| crystal | space group | method | volume [Å³ per atom] | expt. |
|---|---|---|---|---|
| VNaF3 | P6322, hexagonal | r2SCAN+U | 13.7 | - |
| Mn2PrSi2 | I4/mmm, tetragonal | DFT (r2SCAN) | 18.1 | volume = 17.05 Å³/atom (diffraction) |